Calculated properties

Calculations on In₆As₂PSb₃ (space group C2/m) with GGA-PBEsol yield a mean atomic volume of 25 A^3/atom.
With r²SCAN, we obtain for TiMnIr₈ (space group P4/m) a mean atomic volume of 14 A^3/atom.
With SCAN+rVV10, we obtain for NaIn₂I₃ (space group Immm) (-1.5% (010) biaxial strain) a mean atomic volume of 37 A^3/atom.
Calculations on NaMg2InSe4 (space group I-42m) with PET-OMAD-S (machine-learned potential) yield a mean atomic volume of 28 A^3/atom.
With GGA-PBEsol, we obtain for ZrAuIn (space group F4̄3m) a mean atomic volume of 22 A^3/atom.
Calculations on bcc Na (-1.5% (111) biaxial strain) with MACE-MPA-0 (machine-learned potential) yield a mean atomic volume of 36 A^3/atom. As measured, unstrained Na (Im-3m) has a volume of 37.71 Å³/atom (5 K, diffraction).
With PET-OMat-S (machine-learned potential), we obtain for Ba₂Se₂S (space group P1̄) a mean atomic volume of 34 A^3/atom.
Calculations on SnGe3Se8 (space group C2) with GGA-PBEsol yield a mean atomic volume of 28 A^3/atom.
With rVV10, we obtain for SbScSe2Te (space group Cm) a mean atomic volume of 29 A^3/atom.
With PET-MAD-S 1.6 (machine-learned potential), we obtain for CaZnAsH (space group R3̄m) a mean atomic volume of 18 A^3/atom.
With SOGGA11, we obtain for MgCdHg₂S₄ (space group Pm) a mean atomic volume of 27 A^3/atom.
With PET-MAD-S 1.6 (machine-learned potential), we obtain for ZrNbMoP₃ (space group R3) a mean atomic volume of 16 A^3/atom.
With GGA-PBEsol, we obtain for ZnHfN₂ (space group I4̄2d) a mean atomic volume of 13 A^3/atom.
Calculations on GeSnS4 (space group I-4) with HSE06 yield a mean atomic volume of 27 A^3/atom.
Calculations on WMoGa (space group I4mm) with rSCAN yield a mean atomic volume of 15 A^3/atom.
With PET-OMat-S (machine-learned potential), we obtain for LaAu5 (space group P6/mmm) a mean atomic volume of 22 A^3/atom.
With r2SCAN+D3(BJ), we obtain for CdI2-type HfS₂ (+1.5% uniaxial deformation along [112̄0]) a mean atomic volume of 22 A^3/atom.
With PET-OMat-S (machine-learned potential), we obtain for Cu₂AuSn₂ (space group P3m1) (at 3 gigapascals) a mean atomic volume of 19 A^3/atom.
Calculations on ZrNi2Si2 (space group Fmmm) with SCAN yield a mean atomic volume of 13 A^3/atom. In experiments on ZrNi2Si2 (I4/mmm), the volume is 13.61 Å³/atom (diffraction).
Calculations on Sc₃Te₂S₂ (space group C2/m) with LDA yield a mean atomic volume of 22 A^3/atom.
Calculations on Ga₂In₂As₂PSb (space group P2) with GGA-PBEsol yield a mean atomic volume of 26 A^3/atom.
With r2SCAN+D3(BJ), we obtain for CuC₂N₃ (space group Cmcm) a mean atomic volume of 13 A^3/atom.
Calculations on GaAl₂BP₄ (space group P3m1) (+1% (0001) biaxial strain) with GGA-PBEsol yield a mean atomic volume of 18 A^3/atom.
Calculations on zinc-blende CdTe (space group F4̄3m) (+0.5% uniaxial deformation along [111]) with r²SCAN yield a mean atomic volume of 35 A^3/atom. As measured, unstrained CdTe (F-43m) has a volume of 34.01 Å³/atom (diffraction).
With GGA-PBEsol, we obtain for Mg₂Zn₃S₂Se₃ (space group R3m) a mean atomic volume of 22 A^3/atom.
Calculations on Sc2Ag2AlIn (space group Pm) with HSE06 yield a mean atomic volume of 20 A^3/atom.
Calculations on TlAlPAs (space group R3m) with HSE06 yield a mean atomic volume of 25 A^3/atom.
Calculations on LuSeF (space group Cmcm) with r²SCAN yield a mean atomic volume of 21 A^3/atom.
With MACE-MPA-0 (machine-learned potential), we obtain for Nb₂Co₅Ni (space group Cmmm) a mean atomic volume of 12 A^3/atom.
With HSE06, we obtain for Ba₂SrSc (space group F4̄3m) a mean atomic volume of 48 A^3/atom.
Calculations on Nb₂Pt (space group I4/mcm) (at 12 gigapascals) with GGA-PBEsol yield a mean atomic volume of 17 A^3/atom.
With PET-MAD-S 1.6 (machine-learned potential), we obtain for CsKYInCl₆ (space group R3) a mean atomic volume of 34 A^3/atom.